{"formula": "Cu3CS4", "sg": "I-42m", "case": "uniaxial strain ∥ [001]: -0.5%", "xc": "r²SCAN+D3(BJ)-ATM", "calculated band gap [eV]": 0.00}
{"formula": "PbB2ZrO6", "sg": "R-3", "case": "pressure: 8 GPa", "xc": "HSE06+BSE", "lowest direct exciton binding energy [eV]": 0.577, "photon energy of the first optically allowed exciton resonance [eV]": 4.867, "refractive index at 589 nm including excitonic effects": 2.167}
{"formula": "U2Cu4P5", "sg": "I4/mmm", "xc": "r²SCAN+SOC", "near-Fermi-level density of states (DOS, window half-width ≈ 0.4 eV) [states/eV per atom]": 0.560, "largest atomic spin magnetic moment [μB]": 1.670, "maximum on-site orbital magnetic moment (absolute value) [μB]": 1.133}
{"formula": "Ag2ZnCl4", "sg": "Aem2", "xc": "SevenNet-0 (machine-learned potential)", "maximum zone-centre phonon frequency ω_max of the modelled cell [cm^-1]": 268.2, "energy difference ΔE with respect to the I-4 ordered configuration [meV per atom]": 24.18}
{"formula": "MgHg2ZnSe4", "sg": "Ama2", "xc": "r²SCANh", "remark": "doubtful: it includes the strain energy of another functional's geometry", "energy difference ΔE with respect to the I-42m ordered configuration [meV per atom]": 10.00}
{"formula": "YLu3Cu4C4", "sg": "Cmmm", "xc": "SevenNet-l3i5 (machine-learned potential)", "K0 [GPa]": 131}
{"formula": "RbErS2", "sg": "R-3m", "case": "+2% uniaxial strain along [1-100]", "xc": "DFT-PBEsol", "net magnetization [μB per atom]": 0.75}
{"formula": "orthorhombic Cu2ZnSiSe4", "case": "(010) biaxial strain, ε = -1%", "xc": "DFT-PBEsol", "energy difference ΔE with respect to the unstrained lattice [meV per atom]": 1.717, "average in-plane normal stress (+ tensile, − compressive) [GPa]": -1.282}
{"formula": "MgCdHg2Se4", "sg": "R3m", "xc": "hybrid DFT (HSE06)", "E_f [eV/atom]": -0.69}
{"formula": "SrAl2SnO6", "sg": "R32", "xc": "rigid-ion Morse (force field)", "remark": "without LO-TO splitting", "highest Γ-point phonon frequency [cm^-1]": 877}
{"formula": "AuPd3", "sg": "Cmmm", "case": "pressure: 6 GPa", "xc": "PBEsol+SOC", "near-Fermi-level density of states (DOS, window half-width ≈ 0.2 eV) [states/eV per atom]": 1.506, "mean Fermi speed [10⁵ m/s]": 2.682}
{"formula": "TaSi2C3", "sg": "P3m1", "case": "at 6 GPa", "xc": "DFT (r2SCAN)", "near-Fermi-level density of states (DOS, window half-width ≈ 0.4 eV) [states/eV per atom]": 0.177}
{"formula": "NbMo2Pt2Al4", "sg": "C222", "case": "at 4 GPa", "xc": "rev-vdW-DF2", "near-Fermi-level density of states (DOS, window half-width ≈ 0.2 eV) [states/eV per atom]": 0.771}
{"formula": "CdMg7S6Se2", "sg": "P3m1", "case": "(0001) biaxial strain, ε = +1%", "xc": "HSE06+BSE", "refractive index at 589 nm including excitonic effects": 2.289}
{"formula": "Pb5BeS3Se3", "sg": "P3m1", "xc": "MS1", "calculated lowest direct band-gap energy E_dir [eV]": 1.334}
{"formula": "CaAg6Ge2", "sg": "P4/mmm", "case": "same cell size and shape as CaAg6Sn2", "xc": "MACE-MPA-0 (machine-learned potential)", "K0 [GPa]": 35}
{"formula": "V2InC", "sg": "P63/mmc", "xc": "PET-OMat-S (machine-learned potential)", "E_f [eV/atom]": -0.39}
{"formula": "Rb2Mn3O4", "sg": "C2/c", "xc": "PBE+U", "unit-cell parameter a [Å]": 15.80, "lattice parameter b [Å]": 6.818, "unit cell dimension c [Å]": 5.976, "∠(a, c) of the conventional cell [deg]": 102.4}
{"formula": "PbCdSTe", "sg": "R3m", "case": "at 0.5 GPa", "xc": "DFT (r2SCAN)", "V/N [Å³ per atom]": 27.0}
{"formula": "Pb5Ge2Sn3", "sg": "Imm2", "case": "(010) biaxial strain, ε = +2%", "xc": "DFT (r2SCAN)", "near-Fermi-level density of states (DOS, window half-width ≈ 0.2 eV) [states/eV per atom]": 0.214, "energy difference ΔE with respect to the unstrained lattice [meV per atom]": 5.454, "average in-plane normal stress (+ tensile, − compressive) [GPa]": 1.186}
{"formula": "FePdS2", "sg": "P-6m2", "case": "same cell size and shape as VPdS2", "xc": "r²SCAN+rVV10", "near-Fermi-level density of states (DOS, window half-width ≈ 0.2 eV) [states/eV per atom]": 0.573, "mean Fermi speed [10⁵ m/s]": 3.827, "spin polarisation of the electronic states near the Fermi level [%]": 26.01, "largest atomic spin magnetic moment [μB]": 2.567}
{"formula": "CdI2-type NiO2", "case": "[11-20]–[1-100] shear strain: +3.38%", "xc": "r²SCAN+D3(BJ)", "remark": "doubtful", "directional harmonic mean hole mass ⟨1/mh*⟩⁻¹ [m_0]": 3.057}
{"formula": "Hf3RuRh2", "sg": "P4/mmm", "case": "pressure: 8 GPa", "xc": "PET-OMat-S (machine-learned potential)", "V/N [Å³ per atom]": 16.6}
{"formula": "B2 FeAl", "case": "[001]–[110] shear strain: +1.5%", "xc": "hybrid DFT (HSE06)", "remark": "doubtful: the cells may be in different spin or electronic states, so their differences needn't come from the stated change", "near-Fermi-level density of states (DOS, window half-width ≈ 0.2 eV) [states/eV per atom]": 0.160, "spin polarisation of the electronic states near the Fermi level [%]": -21.82, "largest atomic spin magnetic moment [μB]": 1.026, "observed": "unstrained FeAl (Pm-3m): ordered moment = 0 μB (for Fe)"}
{"formula": "Sb2In2Se3Te3", "sg": "R3m", "xc": "r²SCAN+D3(BJ)", "V/N [Å³ per atom]": 29.0}
{"formula": "Pd3TaTeSe7", "sg": "Pm", "case": "same cell size and shape as Pt3TaTeSe7", "xc": "HISS", "near-Fermi-level density of states (DOS, window half-width ≈ 0.4 eV) [states/eV per atom]": 0.321}
{"formula": "U3Si2C2", "sg": "I4/mmm", "xc": "hybrid DFT (HSE06)", "remark": "doubtful: it relaxed to a cell whose proportions differ from the given one's by over 8%", "E_f [eV/atom]": -0.54}
{"formula": "Ca2MoO4", "sg": "I4/mmm", "xc": "r²SCAN+rVV10", "remark": "doubtful: it includes the strain energy of another functional's geometry", "E_f [eV/atom]": -2.77}
{"formula": "CaPt2AlGa", "sg": "P4/nmm", "xc": "MS-B86bl", "E_f [eV/atom]": -0.97}
{"formula": "YFeI", "sg": "P-3m1", "case": "same cell size and shape as YGaI", "xc": "r²SCAN+D3(BJ)", "net magnetization [μB per atom]": 0.62}
{"formula": "ZrRuSi", "sg": "Imm2", "xc": "DFT (r2SCAN)", "near-Fermi-level density of states (DOS, window half-width ≈ 0.2 eV) [states/eV per atom]": 0.842, "ΔE (vs. Pnma phase) [meV per atom]": 264.6}
{"formula": "W2CoIrSi2", "sg": "R-3m", "xc": "hybrid DFT (HSE06)", "V/N [Å³ per atom]": 15.7}